{"formula": "SnCoGe", "sg": "F-43m", "xc": "PET-OMat-S (machine-learned potential)", "cell volume per atom [Å^3/atom]": 17.4}
{"formula": "B2Ga2Al3As7", "sg": "R3m", "xc": "r2SCAN+D3(BJ)", "calculated min. direct gap [eV]": 0.486}
{"formula": "rock-salt lead monoselenide", "sg": "Fm-3m", "case": "+0.5% biaxial strain in the (110) plane", "xc": "rVV10", "calculated min. direct gap [eV]": 0.374, "experiment": "unstrained PbSe (rocksalt, Fm-3m): smallest direct gap 0.29 eV (300 K, direct)"}
{"formula": "Ca2AuP", "sg": "Fm-3m", "xc": "DFT (PBEsol)", "calculated min. direct gap [eV]": 0.391}
{"formula": "CuSnSeS2", "sg": "C2/m", "xc": "r2SCAN+rVV10", "heat of formation [eV per atom]": -0.33}
{"formula": "AgCuMgSnTe4", "sg": "I-4", "case": "+2% uniaxial strain along [001]", "xc": "AK13", "calculated min. direct gap [eV]": 0.575}
{"formula": "alpha-SnS", "sg": "Pnma", "case": "-0.75% uniaxial strain along [010]", "xc": "GLLB-SC", "calculated min. direct gap [eV]": 1.852, "experiment": "unstrained SnS (alpha-SnS, orthorhombic Pnma): smallest direct gap 1.3 eV (single crystal, 300 K, spectroscopic ellipsometry)"}
{"formula": "Sr4Ir2Pt2CN3", "sg": "Fmmm", "xc": "MACE-MPA-0 (machine-learned potential)", "bulk modulus K [GPa]": 83}
{"formula": "CdMg3O4", "sg": "Cmmm", "xc": "BEEF-vdW", "heat of formation [eV per atom]": -2.30}
{"formula": "Sc2MoZn5", "sg": "I4mm", "xc": "DFT (PBEsol)", "near-Fermi-level density of states (DOS, window half-width ≈ 0.2 eV) [states/eV per atom]": 0.747, "Hill-averaged shear modulus G_H [GPa]": 28.36, "E_Hill [GPa]": 78.12, "C11 [GPa]": 119.6, "C12 [GPa]": 104.8, "C13 [GPa]": 91.80}
{"formula": "TiNbSe4", "sg": "P2/m", "xc": "r2SCAN+D3(BJ)", "cell volume per atom [Å^3/atom]": 21.8}
{"formula": "Sr2BaBN3", "sg": "P4/mmm", "xc": "r2SCAN meta-GGA", "CBM effective mass [mₑ]": 0.33}
{"formula": "Ru4NiPt3P4", "sg": "P-43m", "xc": "r2SCAN meta-GGA", "cell volume per atom [Å^3/atom]": 14.0}
{"formula": "Pd3Au", "sg": "I4/mmm", "xc": "optB88-vdW", "remark": "doubtful", "near-Fermi-level density of states (DOS, window half-width ≈ 0.2 eV) [states/eV per atom]": 1.669, "mean Fermi velocity ⟨v_F⟩ [10⁵ m/s]": 2.281}
{"formula": "Mg6InAl", "sg": "P4/mmm", "xc": "M06-SX", "remark": "doubtful: the k-mesh, or the interpolation on it, may be too coarse", "near-Fermi-level density of states (DOS, window half-width ≈ 0.2 eV) [states/eV per atom]": 0.333}
{"formula": "CsZn2BO3Cl2", "sg": "R32", "case": "-1.5% biaxial strain in the (0001) plane, other dimensions held", "xc": "HSE06 hybrid DFT", "calculated min. direct gap [eV]": 6.013, "E_strained − E_unstrained [meV per atom]": 4.171, "mean in-plane stress (negative in compression) [GPa]": -1.948}
{"formula": "Ag3Si", "sg": "Pmm2", "xc": "DFT (PBEsol)", "cell volume per atom [Å^3/atom]": 16.2}
{"formula": "Cs2RbNbSe3Te", "sg": "Cm", "xc": "HSE06 hybrid DFT", "calculated bandgap [eV]": 2.70}
{"formula": "Cs2RbK3TeS2Se3", "sg": "P1", "xc": "HSE06 hybrid DFT", "heat of formation [eV per atom]": -1.02}
{"formula": "W2Ir3Zn", "sg": "P4/mmm", "xc": "HISS", "calculated bandgap [eV]": 0.00}
{"formula": "HgZnS2", "sg": "Cm", "xc": "r2SCAN meta-GGA", "remark": "without LO-TO splitting", "top zone-centre optical mode [1/cm]": 322}
{"formula": "BiTaS4", "sg": "I4_1/a", "xc": "HSE06 hybrid DFT", "heat of formation [eV per atom]": -0.53}
{"formula": "CdMg2S2Se", "sg": "R3m", "case": "at 2 GPa", "xc": "PET-OMat-S+D3(BJ) (machine-learned potential)", "lowest ω_opt(Γ) (< 0 if imaginary) [1/cm]": 37.95}
{"formula": "BaBiSe3", "sg": "C2/m", "xc": "WC", "remark": "doubtful: it includes the strain energy of another functional's geometry", "heat of formation [eV per atom]": -0.95}
{"formula": "Ni2GaSi", "sg": "P4/mmm", "xc": "DFT (PBEsol)", "θ_D from elastic constants [K]": 378.3}
{"formula": "YCuSe2", "sg": "P2/m", "xc": "PET-OMat-S (machine-learned potential)", "remark": "without LO-TO splitting", "top zone-centre optical mode [1/cm]": 209}
{"formula": "Pb6S5Se", "sg": "P-3m1", "xc": "DFT (PBEsol)", "bulk modulus K [GPa]": 58}
{"formula": "Sr3In2SnGe", "sg": "Imm2", "xc": "r2SCAN meta-GGA", "heat of formation [eV per atom]": -0.66}
{"formula": "α-PbO2-type tin(IV) oxide", "case": "+5.4% shear strain between [010] and [100]", "xc": "r2SCAN meta-GGA", "remark": "without LO-TO splitting", "top zone-centre optical mode [1/cm]": 754, "experiment": "unstrained SnO2 (rutile, P42/mnm): highest zone-centre phonon 776 cm⁻¹ (B2g Raman)"}
{"formula": "Sr2RhGa", "sg": "R3m", "xc": "WC+SOC", "remark": "doubtful", "mean Fermi velocity ⟨v_F⟩ [10⁵ m/s]": 3.865}
{"formula": "Ca3Cd", "sg": "Pm-3m", "xc": "r2SCAN+SOC", "near-Fermi-level density of states (DOS, window half-width ≈ 0.2 eV) [states/eV per atom]": 1.069}
{"formula": "LiCu3TiTe4", "sg": "P-43m", "case": "+4.5% biaxial strain in the (111) plane, other dimensions held", "xc": "PET-MAD-S 1.6 (machine-learned potential)", "E_strained − E_unstrained [meV per atom]": 25.58, "mean in-plane stress (negative in compression) [GPa]": 3.343}